Simulation summary

GAM gives Li₃CeBi₂ (space group C2/m, #12) a highest spin moment of any atom of 1.171 Bohr magnetons. r2SCAN+D3(BJ) predicts that Na₃VBr₆(100) surface (space group C2, #5) (13.4 Å slab) has a highest spin moment of any atom of 1.931 Bohr magnetons. r2SCAN meta-GGA gives Sr₂FeAlO₆ (space group P4/mmm, #123) a highest spin moment of any atom of 2.881 Bohr magnetons. r2SCAN+rVV10 predicts that BaRh2F12 (space group P-1) has a highest spin moment of any atom of 1.056 Bohr magnetons. r2SCAN meta-GGA predicts that TaVRuAl (space group F-43m, #216) has a highest spin moment of any atom of 2.322 Bohr magnetons. r2SCAN+D3(BJ) predicts that Nb₂WReSe₈ (space group Pmm2, #25) has a highest spin moment of any atom of 0.471 Bohr magnetons. r2SCAN meta-GGA gives EuFCl(100) surface (space group P4/nmm, #129) (6.0 Å slab) a highest spin moment of any atom of 6.872 Bohr magnetons. DFT-LDA predicts that cubic double perovskite Sr₂NiMoO₆ has a highest spin moment of any atom of 1.565 Bohr magnetons. In the lab, Sr2NiMoO6 (I4/m) shows an ordered moment of 1.92 μB (for Ni, 2 K, neutron powder diffraction). r2SCAN meta-GGA gives KMnCl3 (space group P21/m) (remark: not the ground state) a highest spin moment of any atom of 4.441 Bohr magnetons. As measured, KMnCl3 (orthorhombic, Pnma) has an ordered moment of 3.78 μB (for Mn, 1.4 K). HSE06 hybrid DFT gives In₂V₂O₇ (space group C2/m, #12) a highest spin moment of any atom of 0.882 Bohr magnetons. r2SCAN+D3(BJ) gives a neutral Br monovacancy (V_Br) in NbOBrI₂ (space group C2, #5) (30-atom supercell) (remark: doubtful: differences from other cells or methods may come from unequal k-meshes, smearings or other settings) a highest spin moment of any atom of 0.274 Bohr magnetons. r2SCAN+rVV10 predicts that orthorhombic KMnF₃ (space group Pnma, #62) (remark: not the ground state) has a highest spin moment of any atom of 4.426 Bohr magnetons. Experiment gives KMnF3 (Pnma) an ordered moment of 4.8 μB (for Mn, 10 K, neutron powder diffraction). r2SCAN meta-GGA predicts that a Mo dopant on a P site (Mo_P) in chalcopyrite-type CuPN₂ (Mo doping level: 10%) (remark: doubtful: differences from other cells or methods may come from unequal k-meshes, smearings or other settings) has a highest spin moment of any atom of 0.581 Bohr magnetons. DFT (PBEsol) gives Cs₂IrOCl₅(001) surface (space group Cmcm, #63) (12.9 Å slab) a highest spin moment of any atom of 0.786 Bohr magnetons. DFT (PBEsol) predicts that Cu₁₀In₅B₅Se₁₉Br (space group P1, #1) (remark: doubtful: the moment doesn't fit the electron count, so bands are partly filled on this k-mesh) has a highest spin moment of any atom of 0.132 Bohr magnetons. DFT-LDA predicts that a neutral Sc monovacancy (V_Sc) (site 2 of 2) in Sc₂GaAl₂N₅ (space group R3m, #160) (40-atom supercell) has a highest spin moment of any atom of 0.159 Bohr magnetons. DFT (PBEsol) gives a Na dopant on a Ge site (Na_Ge) in MgAgAs-type TiPtGe (1-in-8 replacement) a highest spin moment of any atom of 0.240 Bohr magnetons. r2SCAN meta-GGA gives the (11-20) surface of RbNiBr3 (space group P63/mmc) (7.2 Å film) (remark: not the ground state) a highest spin moment of any atom of 1.549 Bohr magnetons. HISS gives LiLa2MoO6 (space group P21/c) a highest spin moment of any atom of 0.591 Bohr magnetons. DFT (PBEsol) gives a neutral Ti monovacancy (V_Ti) in TiPbO₄ (space group I4₁md, #109) (24-atom supercell) a highest spin moment of any atom of 0.506 Bohr magnetons. r2SCAN meta-GGA gives a Se dopant on a Br site (Se_Br) (next to 2 Ca) in Rb₂CaBr₄ (space group C2/m, #12) (1-in-20 replacement) (remark: doubtful: two programs disagree under PBEsol) a highest spin moment of any atom of 0.701 Bohr magnetons. rVV10 predicts that MoOCl3 (space group P21/c) has a highest spin moment of any atom of 0.442 Bohr magnetons. DFT-LDA gives PuOs₂Si₂(100) surface (space group I4/mmm, #139) (4.1 Å slab) (remark: doubtful: the result may have an error that comes from the set-up or the analysis) a highest spin moment of any atom of 4.534 Bohr magnetons. r2SCAN meta-GGA gives the (010) surface of FeF2 (space group Pbcn) (11.5 Å film) (remark: not the ground state) a highest spin moment of any atom of 3.624 Bohr magnetons. r2SCAN+rVV10 gives Ba3CoTa2O9 (space group P-3m1) a highest spin moment of any atom of 2.669 Bohr magnetons. DFT-LDA predicts that RbCrCl₃ (space group C2/c, #15) (remark: not the ground state) has a highest spin moment of any atom of 4.027 Bohr magnetons. DFT (PBEsol) gives the (110) surface of Mn2PtPd (space group Pmmm) (6.6 Å film) (remark: not the ground state; doubtful: differences from other cells or methods may come from unequal k-meshes, smearings or other settings) a highest spin moment of any atom of 3.920 Bohr magnetons. HSEsol gives Gd₂CuO₄ (space group I4/mmm, #139) a highest spin moment of any atom of 6.851 Bohr magnetons. B3PW91 predicts that KRbMnF₅ (space group Pmmm, #47) has a highest spin moment of any atom of 3.745 Bohr magnetons. r2SCAN meta-GGA predicts that the (100) surface of Sr2IrNiO6 (space group I4/m) (5.5 Å film) has a highest spin moment of any atom of 1.126 Bohr magnetons. r2SCAN meta-GGA predicts that a F dopant on an O site (F_O) in NiPtO₃ (space group R-3, #148) (1-in-24 replacement) (remark: not the ground state) has a highest spin moment of any atom of 1.647 Bohr magnetons. DFT (PBEsol) predicts that LiVSi₂O₆(001) surface (space group C2/c, #15) (4.9 Å slab) has a highest spin moment of any atom of 1.521 Bohr magnetons.